Computed values

Within GW (G₀W₀@PBE), LuNbO4 (space group P-4m2) (remark: doubtful: the step to a band edge, which was taken from another method's bands, may not hold here) is found to have a calculated E_g^dir of 1.667 eV.
LuAlO3 (space group R32) (with the lattice vectors of ScAlO3) was studied in PBE, where its calculated E_g^dir equals 4.813 eV.
Within PBE, cubic Na3SbSe4 is found to have a calculated E_g^dir of 0.963 eV.
MgZnO2 (space group Cm) was studied in HSE06@PBE, where its calculated E_g^dir equals 3.710 eV. When MgZnO2 (alloy, P63mc) is measured, the band gap is 4.5 eV (film).
GeSi7 (space group Amm2) (+1% biaxial strain in (100), no Poisson relaxation) was studied in PBE0, where its calculated E_g^dir equals 1.927 eV.
Within LDA, Ga6Al2P7As (space group P3m1) is found to have a calculated E_g^dir of 1.218 eV.
Within revPBE, Ba3SrO4 (space group Pm-3m) (shear strain of +1.5% between the [110] and [001] directions) is found to have a calculated E_g^dir of 2.308 eV.
Within HSE06@PBE, HfPtS4 (space group P2/m) (+1.6% (100) biaxial strain) is found to have a calculated E_g^dir of 1.780 eV.
Within HSE06@PBE, InAlN2 (space group P-6m2) (with the lattice vectors of GaAlN2) is found to have a calculated E_g^dir of 3.365 eV. Experimentally, Al0.5In0.5N (alloy, wurtzite, P63mc) has an optical gap of 2.56 eV (film, sputtered on sapphire, degenerate n-type 10^20-10^21 cm-3, Burstein-Moss shifted).
LaScIn2O6 (space group P-3m1) was studied in PBE, where its calculated E_g^dir equals 2.206 eV.
SrBaHf2O6 (space group P4/mmm) was studied in PBE, where its calculated E_g^dir equals 3.702 eV.
Within LDA, PbSnS2 (space group R3m) is found to have a calculated E_g^dir of 1.450 eV.
Within rev-vdW-DF2, PtPdSe3S (space group P2_1) (+3% uniaxial deformation along [010], cell otherwise fixed) is found to have a calculated E_g^dir of 0.637 eV.
Within PBE, MgCd2ZnSe4 (space group I-4) (+2.4% biaxial strain in (001), no Poisson relaxation) is found to have a calculated E_g^dir of 0.932 eV.
Within HSE06, NaLiAs2Se4 (space group Cm) (-2% uniaxial strain along [010]) is found to have a calculated E_g^dir of 0.883 eV.
SrTiO3 (space group Amm2) ([001] axis strained uniaxially by +3%) was studied in B3LYP, where its calculated E_g^dir equals 4.694 eV. In the lab, unstrained SrTiO3 (cubic perovskite, Pm-3m) shows a smallest direct gap of 3.77 eV (single crystal, 300 K, spectroscopic ellipsometry).
TlI (space group Fm-3m) was studied in HSE06@PBE, where its calculated E_g^dir equals 2.474 eV. When TlI (Cmcm) is measured, the band gap is 2.8 eV.
A two-dimensional crystal of SnS2 was studied in PBE, where its calculated E_g^dir equals 1.824 eV.
Within HSE03, BaSrTi2O6 (space group Pm) is found to have a calculated E_g^dir of 3.852 eV. Experiment gives BaSrTi2O6 (alloy, Pm-3m) a smallest direct gap of 3.96 eV (film, optical transmittance).
Within r2SCAN0, YScAlN3 (space group P3m1) (+0.5% (0001) biaxial strain) is found to have a calculated E_g^dir of 3.656 eV.
GeSi3O8 (space group C2/m) was studied in PBE0@PBE, where its calculated E_g^dir equals 6.307 eV.
Within HSE06@PBE, wurtzite CdS (space group P63mc) (-2.4% biaxial strain in the (0001) plane, other dimensions held) is found to have a calculated E_g^dir of 2.064 eV. When unstrained CdS (P63mc) is measured, the band gap is 2.45 eV (298 K).
Within PBE, Ba4OBr6 (space group P63mc) (-2.25% uniaxial strain along [0001]) is found to have a calculated E_g^dir of 4.268 eV.
SnGeSi2O8 (space group Pm) (+1.5% biaxial strain in the (001) plane) was studied in LDA, where its calculated E_g^dir equals 1.930 eV.